{"formula": "Al₂RhRu", "sg": "Fm3̄m", "xc": "MACE-MPA-0 (machine-learned potential)", "longitudinal sound velocity vl (polycrystalline) [km s⁻¹]": 7.079, "S-wave velocity of the polycrystalline material [km s⁻¹]": 4.183, "Debye temperature from elastic constants [K]": 579.3}
{"formula": "RuZrBa₂O₆", "sg": "Fm3̄m", "case": "in the Ba₂TiRuO₆ lattice", "xc": "SevenNet-l3i5 (machine-learned potential)", "longitudinal sound velocity vl (polycrystalline) [km s⁻¹]": 6.925, "S-wave velocity of the polycrystalline material [km s⁻¹]": 3.636, "Debye temperature from elastic constants [K]": 511.8}
{"formula": "SnAuSc", "sg": "F4̄3m", "case": "in the LuAuSn lattice", "xc": "DFT-PBE", "longitudinal sound velocity vl (polycrystalline) [km s⁻¹]": 3.722, "S-wave velocity of the polycrystalline material [km s⁻¹]": 2.130, "Debye temperature from elastic constants [K]": 242.2}
{"formula": "cubic zinc thioindate", "xc": "PET-OMat-S (machine-learned potential)", "longitudinal sound velocity vl (polycrystalline) [km s⁻¹]": 4.829, "S-wave velocity of the polycrystalline material [km s⁻¹]": 2.552, "Debye temperature from elastic constants [K]": 302.6}
{"formula": "PbTiO3", "sg": "Pm-3m", "case": "on the lattice of BaTiO3", "observed": "unstrained PbTiO3 (P4mm): Debye temperature 337 K (polycrystal, calorimetric, specific heat)", "xc": "PET-MAD-S 1.6 (machine-learned potential)", "longitudinal sound velocity vl (polycrystalline) [km s⁻¹]": 5.786, "S-wave velocity of the polycrystalline material [km s⁻¹]": 3.246, "Debye temperature from elastic constants [K]": 460.6}
{"formula": "vacancy-ordered double perovskite Rb2TeBr6", "sg": "Fm-3m", "xc": "MACE-MPA-0 (machine-learned potential)", "longitudinal sound velocity vl (polycrystalline) [km s⁻¹]": 2.012, "S-wave velocity of the polycrystalline material [km s⁻¹]": 1.085, "Debye temperature from elastic constants [K]": 106.9}
{"formula": "cubic strontium hafnium oxide", "observed": "SrHfO3 (orthorhombic perovskite, Pnma): longitudinal speed of sound 6118 m/s (ceramic, 298 K, 91% dense, ultrasonic pulse-echo), transverse speed of sound 3531 m/s (ceramic, 298 K, 91% dense, ultrasonic pulse-echo), Debye temperature 490 K (ceramic, from elastic constants, 91% dense, ultrasonic pulse-echo)", "xc": "SevenNet-0 (machine-learned potential)", "longitudinal sound velocity vl (polycrystalline) [km s⁻¹]": 6.353, "S-wave velocity of the polycrystalline material [km s⁻¹]": 3.624, "Debye temperature from elastic constants [K]": 495.1}
{"formula": "strontium pyrotantalate", "sg": "Fd3̄m", "xc": "MACE-MPA-0+D3(BJ) (machine-learned potential)", "longitudinal sound velocity vl (polycrystalline) [km s⁻¹]": 6.079, "S-wave velocity of the polycrystalline material [km s⁻¹]": 3.491, "Debye temperature from elastic constants [K]": 479.8}
{"formula": "caesium lead triiodide", "sg": "Pm3̄m", "xc": "PET-OMat-S (machine-learned potential)", "longitudinal sound velocity vl (polycrystalline) [km s⁻¹]": 2.280, "S-wave velocity of the polycrystalline material [km s⁻¹]": 1.193, "Debye temperature from elastic constants [K]": 106.2}
{"formula": "fcc elemental iron", "sg": "Fm3̄m", "observed": "Fe (Im-3m): longitudinal speed of sound 6 km/s (298 K, isotropic average from elastic moduli), Debye temperature 467 K (bulk Fe, approximate value); Fe (cubic): transverse speed of sound 3.23 km/s (0 K)", "xc": "PET-OMat-S (machine-learned potential)", "remark": "not the ground state", "longitudinal sound velocity vl (polycrystalline) [km s⁻¹]": 5.144, "S-wave velocity of the polycrystalline material [km s⁻¹]": 3.325, "Debye temperature from elastic constants [K]": 498.8}
{"formula": "ordered AlP₀.₇₅As₀.₂₅", "sg": "Amm2", "xc": "PBE+D3(BJ)", "longitudinal sound velocity vl (polycrystalline) [km s⁻¹]": 7.305, "S-wave velocity of the polycrystalline material [km s⁻¹]": 4.131, "Debye temperature from elastic constants [K]": 496.6}
{"formula": "cubic CsMnF3", "sg": "Pm-3m", "xc": "PET-OMat-S (machine-learned potential)", "remark": "not the ground state", "longitudinal sound velocity vl (polycrystalline) [km s⁻¹]": 4.478, "S-wave velocity of the polycrystalline material [km s⁻¹]": 2.457, "Debye temperature from elastic constants [K]": 317.1}
{"formula": "In₃La", "sg": "Pm3̄m", "observed": "Debye temperature 194 K (calorimetric, specific heat at 1.5-4.2 K)", "xc": "CHGNet 0.3.0 (machine-learned potential)", "longitudinal sound velocity vl (polycrystalline) [km s⁻¹]": 2.610, "S-wave velocity of the polycrystalline material [km s⁻¹]": 0.671, "Debye temperature from elastic constants [K]": 75.53}
{"formula": "Mo6PtAl", "sg": "Pm-3", "xc": "EAM (force field)", "longitudinal sound velocity vl (polycrystalline) [km s⁻¹]": 6.014, "S-wave velocity of the polycrystalline material [km s⁻¹]": 3.183, "Debye temperature from elastic constants [K]": 418.4}
{"formula": "rock-salt lead monoselenide", "observed": "longitudinal speed of sound 3220 m/s (NaCl type), transverse speed of sound 1760 m/s (NaCl type), Debye temperature 141 K (rock-salt)", "xc": "DFT (LDA)", "longitudinal sound velocity vl (polycrystalline) [km s⁻¹]": 3.468, "S-wave velocity of the polycrystalline material [km s⁻¹]": 1.993, "Debye temperature from elastic constants [K]": 219.5}
{"formula": "hafnium(III) nitride", "sg": "Fm3̄m", "case": "in the InN lattice", "observed": "unstrained HfN (B1, Fm-3m): Debye temperature 421 K (calorimetric, computed per mole of metal atoms only, low-temperature specific heat)", "xc": "PET-OMAD-S (machine-learned potential)", "longitudinal sound velocity vl (polycrystalline) [km s⁻¹]": 5.039, "S-wave velocity of the polycrystalline material [km s⁻¹]": 3.051, "Debye temperature from elastic constants [K]": 431.7}
{"formula": "ZrSnO₃", "sg": "Pm3̄m", "case": "at 5 GPa", "xc": "PET-MAD-S 1.6 (machine-learned potential)", "longitudinal sound velocity vl (polycrystalline) [km s⁻¹]": 6.920, "S-wave velocity of the polycrystalline material [km s⁻¹]": 3.652, "Debye temperature from elastic constants [K]": 505.8}
{"formula": "rock-salt boron monoarsenide", "observed": "BAs (zincblende, F-43m): Debye temperature 800 K", "xc": "GFN1-xTB (tight binding)", "longitudinal sound velocity vl (polycrystalline) [km s⁻¹]": 6.608, "S-wave velocity of the polycrystalline material [km s⁻¹]": 3.644, "Debye temperature from elastic constants [K]": 535.8}
{"formula": "zinc-blende SiGe", "sg": "F-43m", "xc": "DFT (LDA)", "longitudinal sound velocity vl (polycrystalline) [km s⁻¹]": 6.454, "S-wave velocity of the polycrystalline material [km s⁻¹]": 3.923, "Debye temperature from elastic constants [K]": 470.8}
{"formula": "Ag₂Mg₃S₄", "sg": "P4̄3m", "xc": "PET-OMat-S (machine-learned potential)", "longitudinal sound velocity vl (polycrystalline) [km s⁻¹]": 4.543, "S-wave velocity of the polycrystalline material [km s⁻¹]": 2.083, "Debye temperature from elastic constants [K]": 246.8}
{"formula": "Sb", "sg": "Pm-3m", "observed": "Sb (R-3m): longitudinal speed of sound 3.14 km/s (298 K); Sb (rhombohedral, R-3m): Debye temperature 211 K; Sb (α-As type, R-3m): transverse speed of sound 1800 m/s", "xc": "PET-OMAD-S (machine-learned potential)", "longitudinal sound velocity vl (polycrystalline) [km s⁻¹]": 3.820, "S-wave velocity of the polycrystalline material [km s⁻¹]": 2.088, "Debye temperature from elastic constants [K]": 226.5}
{"formula": "ReSTe", "sg": "F4̄3m", "xc": "DFT-PBEsol", "longitudinal sound velocity vl (polycrystalline) [km s⁻¹]": 3.963, "S-wave velocity of the polycrystalline material [km s⁻¹]": 2.259, "Debye temperature from elastic constants [K]": 270.9}
{"formula": "cubic perovskite TiSnO₃", "xc": "MACE-MPA-0 (machine-learned potential)", "longitudinal sound velocity vl (polycrystalline) [km s⁻¹]": 7.082, "S-wave velocity of the polycrystalline material [km s⁻¹]": 3.680, "Debye temperature from elastic constants [K]": 531.7}
{"formula": "cubic perovskite cesium calcium tribromide", "sg": "Pm3̄m", "xc": "CHGNet 0.3.0 (machine-learned potential)", "longitudinal sound velocity vl (polycrystalline) [km s⁻¹]": 2.671, "S-wave velocity of the polycrystalline material [km s⁻¹]": 1.266, "Debye temperature from elastic constants [K]": 125.5}